First-principles data

Within MACE-MPA-0 (machine-learned potential), TaTiGe2 (R-3m, No. 166) is found to have a second-order elastic constant C44 of 106.4 GPa, a Poisson's ratio from the Hill-averaged bulk and shear moduli of 0.314, an aggregate compressional wave velocity VP of 4.990 km/s, a polycrystalline shear wave velocity of 2.600 km/s and a Debye temperature from elastic constants of 334.9 K.

Within SevenNet-0 (machine-learned potential), Sr2TiBiO6 (P4/mmm) is found to have a second-order elastic constant C44 of 55.20 GPa.

GaAlNP (P3m1) was studied in PET-OMAD-S+D3(BJ) (machine-learned potential), where its second-order elastic constant C44 equals 44.17 GPa, its Poisson's ratio from the Hill-averaged bulk and shear moduli equals 0.310, its hardness (Vickers, empirical estimate) equals 7.875 GPa, its aggregate compressional wave velocity VP equals 6.872 km/s, its polycrystalline shear wave velocity equals 3.603 km/s and its Debye temperature from elastic constants equals 490.4 K.

FeCo9 (P-6m2) was studied in SevenNet-0 (machine-learned potential), where its second-order elastic constant C44 equals 68.84 GPa.

Within optB86b-vdW, fluorite-type CuAl2 is found to have a second-order elastic constant C44 of 63.02 GPa, a Poisson's ratio from the Hill-averaged bulk and shear moduli of 0.259, an aggregate compressional wave velocity VP of 6.497 km/s, a polycrystalline shear wave velocity of 3.707 km/s and a Debye temperature from elastic constants of 487.5 K. In the lab, CuAl2 (I4/mcm) shows a Poisson's ratio of 0.34 (4.2 K, ultrasonic pulse-echo) and a Debye temperature of 402 K (single crystal, from elastic constants, pulse-echo-overlap elastic constants at 4.2 K).

Within optB88-vdW, Cu3Au-type Pt3Sc is found to have a second-order elastic constant C44 of 114.8 GPa, a Poisson's ratio from the Hill-averaged bulk and shear moduli of 0.299, an aggregate compressional wave velocity VP of 4.488 km/s, a polycrystalline shear wave velocity of 2.402 km/s and a Debye temperature from elastic constants of 316.0 K.

Within PET-OMAD-S (machine-learned potential), Au2BaSe2 (I4/mmm, No. 139) is found to have a second-order elastic constant C44 of 13.19 GPa.

Within SevenNet-0 (machine-learned potential), Al6AsSb5 (P3m1) is found to have a second-order elastic constant C44 of 17.07 GPa, a Poisson's ratio from the Hill-averaged bulk and shear moduli of 0.336, a hardness (Vickers, empirical estimate) of 2.878 GPa, an aggregate compressional wave velocity VP of 4.373 km/s, a polycrystalline shear wave velocity of 2.175 km/s and a Debye temperature from elastic constants of 236.4 K.

nickel(II) sulfide (Fm-3m, No. 225) was studied in DFT-PBE, where its second-order elastic constant C44 equals 33.58 GPa, its Poisson's ratio from the Hill-averaged bulk and shear moduli equals 0.327, its aggregate compressional wave velocity VP equals 5.969 km/s, its polycrystalline shear wave velocity equals 3.025 km/s and its Debye temperature from elastic constants equals 426.0 K. When NiS (phase not stated) is measured, the Debye temperature is 287 K (calorimetric, from heat capacity near 40 K, apparently counted per formula unit rather than per atom).

InYN2 (P3m1, No. 156) was studied in PET-OMAD-S (machine-learned potential), where its second-order elastic constant C44 equals 41.97 GPa, its Poisson's ratio from the Hill-averaged bulk and shear moduli equals 0.366, its aggregate compressional wave velocity VP equals 5.310 km/s, its polycrystalline shear wave velocity equals 2.439 km/s and its Debye temperature from elastic constants equals 320.9 K.

Ni3MgO4 (R-3m, No. 166) was studied in DFT-PBEsol, where its second-order elastic constant C44 equals 113.5 GPa, its max. atomic spin moment ms equals 1.251 μ_B, its Poisson's ratio from the Hill-averaged bulk and shear moduli equals 0.301, its aggregate compressional wave velocity VP equals 7.347 km/s, its polycrystalline shear wave velocity equals 3.922 km/s and its Debye temperature from elastic constants equals 630.9 K.

HgGeN2 (P3m1, No. 156) was studied in PET-MAD-S 1.6 (machine-learned potential), where its second-order elastic constant C44 equals 48.90 GPa.

Sn2CuAu (P-3m1, No. 164) was studied in PET-OMAD-S (machine-learned potential), where its second-order elastic constant C44 equals 36.49 GPa, its Poisson's ratio from the Hill-averaged bulk and shear moduli equals 0.350, its aggregate compressional wave velocity VP equals 3.468 km/s, its polycrystalline shear wave velocity equals 1.664 km/s and its Debye temperature from elastic constants equals 204.2 K.

Within PET-OMat-S (machine-learned potential), Hg4RbAs3 (P4/mmm, No. 123) (remark: doubtful: it relaxed to a cell whose proportions differ from the given one's by over 8%) is found to have a second-order elastic constant C44 of 5.56 GPa, a Poisson's ratio from the Hill-averaged bulk and shear moduli of 0.407, an aggregate compressional wave velocity VP of 2.153 km/s, a polycrystalline shear wave velocity of 0.851 km/s and a Debye temperature from elastic constants of 94.84 K.

Bi4Ni (P4/nbm, No. 125) was studied in MACE-MPA-0 (machine-learned potential), where its second-order elastic constant C44 equals 3.29 GPa.

Within PET-OMat-S (machine-learned potential), CoNi2Cu (R3m) is found to have a second-order elastic constant C44 of 68.01 GPa, a Poisson's ratio from the Hill-averaged bulk and shear moduli of 0.309, an aggregate compressional wave velocity VP of 5.733 km/s, a polycrystalline shear wave velocity of 3.016 km/s and a Debye temperature from elastic constants of 451.3 K.

CrFe3O6 (R3) was studied in PET-OMat-S (machine-learned potential), where its second-order elastic constant C44 equals 91.64 GPa, its Poisson's ratio from the Hill-averaged bulk and shear moduli equals 0.297, its aggregate compressional wave velocity VP equals 7.867 km/s, its polycrystalline shear wave velocity equals 4.223 km/s and its Debye temperature from elastic constants equals 640.8 K.

Within PET-OMat-S (machine-learned potential), Mg7Li (P-6m2, No. 187) is found to have a second-order elastic constant C44 of 18.98 GPa, a Poisson's ratio from the Hill-averaged bulk and shear moduli of 0.243, an aggregate compressional wave velocity VP of 5.857 km/s, a polycrystalline shear wave velocity of 3.411 km/s and a Debye temperature from elastic constants of 401.1 K.

wurtzite gallium arsenide was studied in SevenNet-l3i5+D3(BJ) (machine-learned potential), where its second-order elastic constant C44 equals 21.91 GPa, its Poisson's ratio from the Hill-averaged bulk and shear moduli equals 0.314, its hardness (Vickers, empirical estimate) equals 4.083 GPa, its aggregate compressional wave velocity VP equals 4.356 km/s, its polycrystalline shear wave velocity equals 2.270 km/s and its Debye temperature from elastic constants equals 266.3 K. In experiments on GaAs (F-43m), the Poisson's ratio is 0.23, the Knoop hardness is 750 kgf/mm² (50 g load), the longitudinal speed of sound is 5150 m/s, or 5.15 km/s and the transverse speed of sound is 3.35 km/s (300 K). In experiments on GaAs (zinc blende, F-43m), the Debye temperature is 360 K (calorimetric).

Within PET-MAD-S 1.6+D3(BJ) (machine-learned potential), In4Se3S (P3m1, No. 156) is found to have a second-order elastic constant C44 of 8.95 GPa and a Poisson's ratio from the Hill-averaged bulk and shear moduli of 0.281.

Within PET-OMat-S (machine-learned potential), MgHgSeTe (R3m) is found to have a second-order elastic constant C44 of 12.01 GPa, a Poisson's ratio from the Hill-averaged bulk and shear moduli of 0.335, an aggregate compressional wave velocity VP of 3.163 km/s, a polycrystalline shear wave velocity of 1.575 km/s and a Debye temperature from elastic constants of 165.9 K.

Within SevenNet-0+D3(BJ) (machine-learned potential), magnesium metagermanate (R32, No. 155) is found to have a second-order elastic constant C44 of 90.34 GPa, a Poisson's ratio from the Hill-averaged bulk and shear moduli of 0.277, an aggregate compressional wave velocity VP of 7.715 km/s, a polycrystalline shear wave velocity of 4.286 km/s and a Debye temperature from elastic constants of 665.2 K. Experiment gives MgGeO3 (ilmenite structure, R-3) a longitudinal speed of sound of 7.97 km/s (polycrystal) and a transverse speed of sound of 4.21 km/s (polycrystal).

Within MACE-MPA-0 (machine-learned potential), CrMo3N4 (P-3m1, No. 164) is found to have a second-order elastic constant C44 of 189.6 GPa, a Poisson's ratio from the Hill-averaged bulk and shear moduli of 0.298, an aggregate compressional wave velocity VP of 8.844 km/s, a polycrystalline shear wave velocity of 4.742 km/s and a Debye temperature from elastic constants of 741.0 K.

Within SevenNet-0 (machine-learned potential), Sr2ScNbO6 (P4/mmm) is found to have a second-order elastic constant C44 of 58.17 GPa, a Poisson's ratio from the Hill-averaged bulk and shear moduli of 0.274, an aggregate compressional wave velocity VP of 7.100 km/s, a polycrystalline shear wave velocity of 3.959 km/s and a Debye temperature from elastic constants of 547.4 K.

Within DFT (LDA), Ge2Al2S5 (P-3m1, No. 164) is found to have a second-order elastic constant C44 of 15.92 GPa and a Poisson's ratio from the Hill-averaged bulk and shear moduli of 0.311.

Pt4YLaSi4 (P4mm, No. 99) was studied in PET-MAD-S 1.6 (machine-learned potential), where its second-order elastic constant C44 equals 56.63 GPa.

MgSn5O6 (P4mm) was studied in MACE-MPA-0+D3(BJ) (machine-learned potential), where its second-order elastic constant C44 equals 10.86 GPa and its Poisson's ratio from the Hill-averaged bulk and shear moduli equals 0.332.

Within PET-OMAD-S (machine-learned potential), Hg2Zn3S4Se (R3m) is found to have a second-order elastic constant C44 of 20.77 GPa, a Poisson's ratio from the Hill-averaged bulk and shear moduli of 0.339, an aggregate compressional wave velocity VP of 3.986 km/s, a polycrystalline shear wave velocity of 1.969 km/s and a Debye temperature from elastic constants of 234.2 K.

Within PET-OMat-S (machine-learned potential), NiTiSi (P-62m, No. 189) is found to have a second-order elastic constant C44 of 120.7 GPa, a Poisson's ratio from the Hill-averaged bulk and shear moduli of 0.276, an aggregate compressional wave velocity VP of 7.062 km/s, a polycrystalline shear wave velocity of 3.927 km/s and a Debye temperature from elastic constants of 551.3 K.

Within MACE-MPA-0 (machine-learned potential), Ba2TiPbO6 (P4/mmm) is found to have a second-order elastic constant C44 of 66.12 GPa, a Poisson's ratio from the Hill-averaged bulk and shear moduli of 0.262, an aggregate compressional wave velocity VP of 5.538 km/s, a polycrystalline shear wave velocity of 3.144 km/s and a Debye temperature from elastic constants of 424.3 K.

Within SevenNet-0 (machine-learned potential), TiHf2C2O (I4/mmm, No. 139) is found to have a second-order elastic constant C44 of 97.65 GPa, a Poisson's ratio from the Hill-averaged bulk and shear moduli of 0.275, an aggregate compressional wave velocity VP of 6.112 km/s, a polycrystalline shear wave velocity of 3.408 km/s and a Debye temperature from elastic constants of 499.1 K.

Al10TaW (P312, No. 149) was studied in EAM (force field), where its second-order elastic constant C44 equals 13.78 GPa.